Calculated properties

tetragonal magnesium zirconium trioxide in #140
functional: optB86b-vdW
computed minimum vertical band gap: 2.111 eV

tetragonal Hf2NaO6Sc in #121, at 16 gigapascals
functional: GGA-PBEsol
computed minimum vertical band gap: 3.369 eV

orthorhombic germanium(II) sulfide, uniaxially strained by -1% along [001]
functional: DFT-LDA
computed minimum vertical band gap: 0.971 eV
expt.: unstrained GeS (Pnma): smallest direct gap 1.7 eV (single crystal, 20 K, photoreflectance)

tetragonal Hf2O10Zr3 in #139, ε_biax = +2% in the (001) plane
functional: GGA-PBE
computed minimum vertical band gap: 3.102 eV

Na3AgO in Pm-3m, -2.4% biaxial strain in the (001) plane
functional: HSE06@PBE
computed minimum vertical band gap: 1.376 eV

InAlAsSb in Pmm2
functional: PW91
remark: doubtful: the gap is so narrow that the bands may be crossed or inverted
computed minimum vertical band gap: 0.020 eV

hexagonal S2SnZn in #187, at 1 gigapascals
functional: HSE06@PBE
computed minimum vertical band gap: 1.179 eV

monoclinic GeN4SnZn2 in #7
functional: HSE03
computed minimum vertical band gap: 1.681 eV

Ba2SrTi3O9 in Pm
functional: r2SCAN+rVV10
computed minimum vertical band gap: 2.819 eV

alpha-HgI2 in P42/nmc, +1.2% biaxial strain in the (001) plane
functional: PBEsol0
computed minimum vertical band gap: 2.519 eV
expt.: unstrained HgI2 (tetragonal, P42/nmc): band gap 2.13 eV (300 K, direct)

monoclinic InN6Sc5 in #10, ε_biax = +0.8% in the (001) plane
functional: HSE
computed minimum vertical band gap: 1.534 eV

tetragonal Ge2HfO8Zr in #119, (001) in-plane biaxial strain of -4.5%, no out-of-plane cell relaxation
functional: WC
computed minimum vertical band gap: 4.604 eV

Ge2Si5 in Cm, at 1 GPa
functional: HSE
computed minimum vertical band gap: 1.272 eV

rock-salt YN in Fm-3m
functional: revTPSS
remark: doubtful: the gap is so narrow that the bands may be crossed or inverted
computed minimum vertical band gap: 0.476 eV
expt.: smallest direct gap 1.45 eV (powder, optical absorption edge)

B2NP, two-dimensional (2D) nanosheet, ε = +1.6% along the shortest lattice translation, zero transverse strain
functional: HSE
computed minimum vertical band gap: 3.042 eV

hexagonal N8Sn3Ti3 in #174
functional: HSE
computed minimum vertical band gap: 2.732 eV